Measurements on AgAlSe2 (I-42d) find a band gap of 2.55 eV. We ran GLLB-SC on AgAlSe2 (space group P3m1) and found that its theoretical min. direct gap is 2.026 eV.